First-principles data

HfSSe, 2D form, strained +2% along both in-plane axes; HSE06@PBE; conduction band minimum below the vacuum level: 4.57 eV
CaV$_2$O$_6$ (calcium metavanadate) (C2/m, No. 12), at a pressure of 3 GPa; DFT-PBE (remark: doubtful); m$_e$*: 7.56 m₀
Cu (copper); DFT-PBEsol; DOS near E$_F$ (about ±0.2 eV): 0.297 states/eV per atom; average Fermi velocity: 10.95 10⁵ m/s; Hill shear modulus: 59.29 GPa; Young's modulus E in the Hill approximation: 159.2 GPa; elastic constant C$_{11}$: 208.5 GPa; elastic constant C$_{12}$: 148.3 GPa; vs measured: shear modulus = 46 GPa (99.90% pure), Young's modulus = 124 GPa (fcc), C11 = 170 GPa (single crystal, 300 K, ultrasonic pulse-echo), C12 = 121.4 GPa (cubic, single crystal, 298 K)
MgNiF4 (Cmmm); LAK; max. atomic spin moment m$_s$: 1.785 μB
calcite-type FeBO3 (R-3c); DFT (LDA) (remark: not the ground state); DOS near E$_F$ (about ±0.2 eV): 0.924 states/eV per atom; spin polarization near the Fermi level: -49.49 %; max. atomic spin moment m$_s$: 3.312 μB; vs measured: ordered moment = 4.7 μB (for Fe, at 77 K)
TaN (tantalum nitride) (P6$_3$/mmc, No. 194), -1% (11$\bar{2}$0) biaxial strain; DFT-r2SCAN; lattice parameter a: 2.935 Å; unit-cell parameter c: 5.588 Å; density ρ: 15.41 g cm⁻³; average nearest-neighbor distance ⟨d$_{NN}$⟩: 2.193 Å; shortest center-to-vertex distance in the N coordination polyhedron: 2.193 Å; maximum first-shell N–neighbour separation r$_{max}$: 2.206 Å; vs measured: unstrained TaN (P63/mmc): a = 3.048, c = 4.918 Å (diffraction); unstrained TaN (hexagonal, P-62m): density = 14.1 g/cm³ (directly measured, not X-ray density)
LiHf$_2$ (I4/mmm, No. 139); r²SCAN+SOC; calculated electronic band gap: 0.00 eV
Li$_2$InF$_3$ (Immm, No. 71), at a pressure of 4.5 GPa; PET-OMat-S (machine-learned potential); atomic volume: 11.9 Å^3/atom
ordered Hf$_{0.5}$Zr$_{0.5}$O$_2$ (Pc, No. 7), ε_[001] = +2.25%, uniaxial; DFT-PBE; calculated electronic band gap: 3.93 eV
Ru2Pd2GeSi3 (Pm); DFT-PBEsol; DOS near E$_F$ (about ±0.2 eV): 0.287 states/eV per atom
AlB2-type molybdenum diboride, under +2.25% shear between [0001] and [11$\bar{2}$0]; WC; calculated electronic band gap: 0.00 eV; vs measured: unstrained MoB2 (hexagonal, P6/mmm): band gap = 0 eV (metallic, no gap)
ZnY$_4$P$_4$O (P$\bar{4}$3m, No. 215); DFT-PBEsol; calculated electronic band gap: 0.00 eV
TaTiC2 (P-6m2), at 3 GPa; DFT-PBEsol; lattice parameter a: 3.092 Å; unit-cell parameter c: 5.009 Å; density ρ: 10.12 g cm⁻³; average nearest-neighbor distance ⟨d$_{NN}$⟩: 2.170 Å; mean Ti-site bond distance (CN = 6): 2.159 Å
ordered KBr$_{0.5}$I$_{0.5}$ (P4/mmm, No. 123); PET-MAD-S 1.6 (machine-learned potential); Hill shear modulus: 13.33 GPa; Young's modulus E in the Hill approximation: 32.71 GPa; elastic constant C$_{11}$: 49.41 GPa; elastic constant C$_{12}$: 1.21 GPa; elastic constant C$_{13}$: 7.11 GPa; elastic constant C$_{33}$: 50.17 GPa
RhNiAuZn (F-43m); PET-OMat-S (machine-learned potential) (remark: without LO-TO splitting); highest Γ-point phonon frequency: 190 cm-1
cementite-type nickel carbide, +3.6% [001] uniaxial strain, lateral dimensions fixed; PET-MAD-S 1.6 (machine-learned potential); elastic strain energy: 11.39 meV per atom; uniaxial stress σ (positive in tension): 10.79 GPa
CrMnV2O7 (C2); SevenNet-l3i5 (machine-learned potential); frequency of the lowest Γ-point optical mode (negative values denote imaginary frequencies): -1016 cm-1
BrF$_3$ (bromine trifluoride) (Cmc2$_1$, No. 36), ε_[001] = +3%, uniaxial; r²SCAN+D3(BJ) (remark: doubtful); m$_e$*: 1.68 m₀
AlIn$_2$P$_2$As (P3m1, No. 156); DFT-PBE (remark: doubtful); static ε$_r$: 14.0
wurtzite indium phosphide (P6$_3$mc, No. 186); vdW-DF-C09; atomic volume: 26.0 Å^3/atom; vs measured: InP (F-43m): volume = 25.27 Å³/atom (diffraction)
CuGaO$_2$ (copper gallium oxide) (R3m, No. 160); DFT-r2SCAN (remark: doubtful: it includes the strain energy of another functional's geometry); formation enthalpy: -1.17 eV per atom
TaCuO$_3$ (R$\bar{3}$c, No. 167); DFT-HSE06; calculated electronic band gap: 1.97 eV; vs measured: band gap = 2.23 eV (powder, diffuse reflectance)
BN (boron nitride) (P$\bar{6}$m2, No. 187), +1.6% (0001) biaxial strain; GFN1-xTB (tight binding); atomic volume: 9.5 Å^3/atom; vs measured: unstrained BN (F-43m): volume = 5.91 Å³/atom (diffraction)
Co$_2$La$_2$I (P$\bar{6}$m2, No. 187); PET-OMat-S (machine-learned potential); atomic volume: 25.7 Å^3/atom
Al$_8$Cu$_2$NiTi (P422, No. 89); DFT-PBEsol; density ρ: 4.120 g cm⁻³; average nearest-neighbor distance ⟨d$_{NN}$⟩: 2.509 Å; lattice parameter a: 6.054 Å; unit-cell parameter c: 4.943 Å; mean Ni-site bond distance (CN = 10): 2.551 Å
GaBi (gallium bismuthide) (P4/nmm, No. 129), keeping the InBi lattice; DFT-PBEsol; ρλ along the c-axis: 33.04 10⁻¹⁶ Ω m²
CoAl$_2$ (P4/mmm, No. 123); EAM (force field); Poisson's ratio (Hill): 0.357; polycrystalline P-wave velocity: 6.104 km s⁻¹; speed of sound (shear waves, polycrystal): 2.879 km s⁻¹; elastic Debye temperature θ$_D$: 375.8 K
Cu$_3$Ba$_2$LuO$_6$ (P4/mmm, No. 123), ε_[001] = +0.8%, uniaxial; DFT-PBE; elastic strain energy: 0.198 meV per atom; uniaxial stress σ (positive in tension): 0.735 GPa
CoRu$_2$Mo (P$\bar{6}$m2, No. 187); DFT-PBEsol; formation enthalpy: 0.14 eV per atom
KF (potassium fluoride), 2D form; DFT-HSE06; calculated electronic band gap: 6.62 eV
HfSi$_3$C$_4$ (P3m1, No. 156), at a pressure of 10 GPa; HSE06@PBE; calculated electronic band gap: 1.76 eV
Fe$_4$DyLu (F$\bar{4}$3m, No. 216); PET-OMat-S (machine-learned potential); formation enthalpy: -0.12 eV per atom